First-principles data

As measured, Fe (Im-3m) has a volume of 11.77 Å³/atom (300 K, diffraction). MEAM (force field) predicts that Fe in I4/mmm has a V/N of 12 Å^3/atom.
Experiment gives SnO2 (cassiterite, P42/mnm) a static permittivity of 14 (natural mineral grains). PBE+D3(BJ) gives SnO2 in P63mc a low-frequency dielectric constant of 9.
As measured, unstrained MgFe2O4 (P4122) has a volume of 9.98 Å³/atom (diffraction). rigid-ion Morse (force field) gives magnesium ferrite in I4₁/amd, tetragonal (-0.8% uniaxial strain along [100]) a V/N of 10 Å^3/atom.
MACE-MPA-0 (machine-learned potential) gives hcp nickel (-1.6% uniaxial strain along [1-100]) (remark: without LO-TO splitting) a top zone-centre optical mode of 285 1/cm.
In the lab, Sr2InTaO6 (I4/m) shows a volume of 13.68 Å³/atom (diffraction). MACE-MPA-0 (machine-learned potential) gives Sr₂InTaO₆ in I4/m, tetragonal a V/N of 14 Å^3/atom.
vdW-DF-C09 predicts that HfTi₃O₈ in Pmmm, orthorhombic has a hole effective mass (harmonic mean over directions) of 2.212 m0.
DFT-PBE predicts that Sc₃InN₄ in Cmmm, orthorhombic (+2% uniaxial strain along [001]) has a hole effective mass (harmonic mean over directions) of 0.417 m0, a strain energy of 4.768 meV per atom and a uniaxial stress (tension positive) of 6.466 GPa.
SCAN gives cubic hafnium oxide a conduction-band effective mass of 0.81 m0.
DFT-PBE predicts that Ba₂RuSnO₆ in P4/mmm, tetragonal (remark: doubtful) has a spin polarisation of the electronic states near the Fermi level of -34.16 % and a largest local spin magnetic moment μ_spin of 1.385 Bohr magnetons.
DFT-PBEsol predicts that SiTi in Fm-3m (remark: without LO-TO splitting) has a top zone-centre optical mode of 409 1/cm.
DFT-PBEsol predicts that Sn₃N₂P₂ in P2₁/m, monoclinic (remark: doubtful) has a density of states N(E) averaged over approximately E_F ± 0.4 eV of 0.034 states/eV per atom.
revPBE predicts that MgMn₅S₃Se₃ in P3m1, trigonal (on the lattice of MgCd5S3Se3) has a total magnetic moment per atom of 2.1 Bohr magnetons per atom.
HSE06@PBE gives a nanosheet of WRe₂S₃Se₃ (-2% biaxial strain in its plane) (remark: doubtful) an electron affinity (EA) of 4.1 eV.
Measurements on Mg2Pb (Fm-3m) at ambient pressure find a volume of 26.38 Å³/atom (293 K, diffraction). EAM (force field) predicts that magnesium plumbide in Fm3̄m, cubic (at 2 GPa) has a V/N of 29 Å^3/atom.
Experiment gives NiGe (Pnma) a = 5.4, b = 3.45, c = 5.85 Å (powder, X-ray diffraction, on the paper's own axes). DFT-PBE gives MnP-type nickel germanide (-0.75% biaxial strain in the (001) plane) a length of lattice vector a of 5.358 Å, a lattice constant b of 3.458 Å, a c of 5.892 Å, a density of 7.990 g/cc, a mean NN distance of 2.350 Å and a minimum first-shell coordination distance d_min of Ni of 2.350 Å.
DFT-PBE predicts that SiGe₃ in P3m1, trigonal has a V/N of 23 Å^3/atom.
DFT (LDA) predicts that a nanosheet of SnBiSbSe₄ (remark: doubtful) has an electron affinity (EA) of 5.2 eV.
DFT-PBE gives Pb₃HfZr₂S₉ in Cmmm, orthorhombic (on the lattice of Pb3HfTi2S9) a calculated minimum direct energy gap of 0.870 eV.
HSE03 gives GaAlAs₂ in Pmn2₁, orthorhombic (on the lattice of GaAlP2) a calculated minimum direct energy gap of 1.753 eV.
DFT-PBE gives Y2Sc2AlIn3N8 in P2 (+0.75% uniaxial strain along [001]) a calculated minimum direct energy gap of 1.090 eV.
DFT-PBEsol predicts that Dy₂CF₂ in P3̄m1, trigonal has a density of 8.557 g/cc, a mean NN distance of 2.384 Å, a length of lattice vector a of 3.617 Å, a c of 6.422 Å and an average Dy-site bond length (7 nearest neighbors) of 2.450 Å.
DFT-PBE predicts that Pb₃SSeTe in I4mm, tetragonal has an enthalpy of formation of -0.5 eV per atom.
SCAN predicts that wurtzite gallium arsenide has an elastic modulus C33 of 167.7 GPa and an elastic modulus C44 of 38.23 GPa.
DFT-PBEsol gives RhPtCo3Al10 in Pm a density of 5.300 g/cc, a mean NN distance of 2.439 Å, a length of lattice vector a of 4.978 Å, a lattice constant b of 4.158 Å, a c of 11.51 Å and a β (conventional cell) of 101.7 deg.